ScIn2P2Sb (space group P-6m2) / PBE+D3(BJ) / density ρ: 4.391 g/cm^3 / mean NN distance: 2.671 Å / lattice constant a: 4.611 Å / c: 9.410 Å / average distance from the Sb site to its 5 nearest neighbors: 2.809 Å
NaCl-type CuO / PBE / density ρ: 6.899 g/cm^3 / mean NN distance: 2.123 Å / lattice constant a: 4.247 Å / average distance from the Cu site to its 6 nearest neighbors: 2.123 Å [measured: CuO (C2/c): density = 6.569 g/cm³ (298 K)]
WS3 (space group P4/nmm) / PBE / density ρ: 3.518 g/cm^3 / mean NN distance: 2.227 Å / lattice constant a: 6.368 Å / c: 6.518 Å / mean first-shell distance at the S site: 2.287 Å
NaYS2 (space group R-3m) / PBE / density ρ: 3.192 g/cm^3 / mean NN distance: 2.797 Å / lattice constant a: 3.980 Å / c: 20.03 Å / average distance from the Na site to its 6 nearest neighbors: 2.936 Å [measured: a = 3.968, c = 19.89 Å (powder, diffraction)]
ZrSe2 (space group Pca21) / PBEsol / density ρ: 6.150 g/cm^3 / mean NN distance: 2.631 Å / lattice constant a: 6.669 Å / b-axis lattice constant: 6.330 Å / c: 6.375 Å / mean first-shell distance at the Se site: 2.734 Å [measured: ZrSe2 (hexagonal, P-3m1): density = 5.48 g/cm³]
Cd2HgTe3 (space group C222) / PBE / density ρ: 6.137 g/cm^3 / mean NN distance: 2.869 Å / lattice constant a: 6.632 Å / b-axis lattice constant: 19.89 Å / c: 6.631 Å
BiScO3 (space group P3m1) / PBE / density ρ: 7.271 g/cm^3 / mean NN distance: 2.224 Å / lattice constant a: 3.588 Å / c: 6.186 Å / average distance from the Bi site to its 6 nearest neighbors: 2.416 Å
Hg5S3Se2 (space group R3m) / PBE / density ρ: 7.319 g/cm^3 / mean NN distance: 2.618 Å / lattice constant a: 4.318 Å / c: 52.98 Å / average distance from the Hg site to its 4 nearest neighbors: 2.647 Å
HfTiSe4 (space group P21/m) / r2SCAN / density ρ: 6.806 g/cm^3 / mean NN distance: 2.618 Å / lattice constant a: 6.784 Å / b-axis lattice constant: 3.840 Å / c: 10.66 Å / ∠(a, c) of the conventional cell: 107.6 deg
MgHg3O4 (space group Pm) / r2SCAN / density ρ: 8.896 g/cm^3 / mean NN distance: 2.109 Å / lattice constant a: 5.871 Å / b-axis lattice constant: 3.479 Å / c: 6.306 Å / ∠(a, c) of the conventional cell: 90.16 deg
Ga2NAs (space group R3m) / PBE / density ρ: 5.454 g/cm^3 / mean NN distance: 2.116 Å / lattice constant a: 3.631 Å / c: 18.27 Å / average distance from the N site to its 4 nearest neighbors: 2.114 Å
ZnSe (space group P63/mmc) / r²SCAN+D3(BJ) / density ρ: 6.436 g/cm^3 / mean NN distance: 2.651 Å / lattice constant a: 3.756 Å / c: 6.096 Å / min. NN distance for Zn: 2.651 Å [measured: ZnSe (F-43m): density = 5.27 g/cm³ (Irtran 4)]